Task: estimate the r2SCAN meta-GGA result for Mg8LaAg4 in I4/mmm.
Answer: density of states within about 0.4 eV of the Fermi level 0.498 states/eV per atom

Q: What does HSE06 hybrid DFT give for Rh_Ir (site 1 of 3) in MgSc6Ir5 in C2/m (1 in 10)?
A: The substitution energy is 0.1 eV.

Q: What does r2SCAN meta-GGA give for TiV3O8 in Pm?
A: The largest spin moment on one atom is 0.840 μB.

Task: estimate the PET-OMAD-S (machine-learned potential) result for Sc2MoGa5(100) in I4mm (12.3 Å film).
Answer: surface energy 1.4 J/m2

Task: estimate the r2SCAN meta-GGA result for CaPd4Sn2(101) in I4/mcm (11.6 Å film).
Answer: density of states within about 0.2 eV of the Fermi level 0.420 states/eV per atom

Q: What does r2SCAN meta-GGA give for MoWCo3Pt4 in Cm?
A: The theoretical band gap is 0.0 eV.

Task: estimate the vdW-DF3-opt1 result for RhPdZnGa(110) in F-43m (4.2 Å film) (remark: doubtful: it includes the strain energy of another functional's geometry).
Answer: surface energy 1.6 J/m2

In the lab, AgAlO2 (Pna21) shows a band gap of 2.8 eV (powder).
Task: estimate the AM05 result for AgAlO2 in P63/mmc.
Answer: theoretical widest gap near the Fermi level 1.507 eV and theoretical gap between filled and empty levels 1.507 eV

Q: What does EAM (force field) give for the (10-10) surface of Ti2Ni3Cu3 in R32 (5.9 Å film)?
A: The surface energy is 1.6 J/m2.

Task: estimate the GGA-PBEsol result for La_Ba (site 2 of 4) in Ba5CrN5 in C2/m (1 in 20) (remark: doubtful: the moment doesn't fit the electron count, so bands are partly filled on this k-mesh).
Answer: net spin moment of the cell 0.780 μB and largest spin moment on one atom 0.031 μB

Q: What does PET-OMat-S (machine-learned potential) give for the (101) surface of RhCo in P4/mmm (10.5 Å film)?
A: The surface energy is 1.9 J/m2.

Task: estimate the HSE03 result for Pd_Pt (10-fold site) in Fe2P-type Pt2Ge (5.56% Pd) (remark: doubtful).
Answer: density of states within about 0.4 eV of the Fermi level 0.170 states/eV per atom

Task: estimate the HSE06 hybrid DFT result for the (010) surface of SnZnO2 in Pm (8.5 Å film).
Answer: ionization energy 4.9 eV

Task: estimate the r2SCAN meta-GGA result for Ag3Cu7(110) in P4mm (7.7 Å film) (remark: doubtful).
Answer: density of states within about 0.2 eV of the Fermi level 0.327 states/eV per atom

Task: estimate the GGA-PBEsol result for ordered Ta0.8Nb0.2Ir(110) in P4/mmm (8.1 Å film).
Answer: surface energy 3.2 J/m2

Task: estimate the HSE06 hybrid DFT result for PdAu2Sn2Sb2(110) in C2/m (11.9 Å film) (remark: doubtful: it includes the strain energy of another functional's geometry).
Answer: surface energy 0.6 J/m2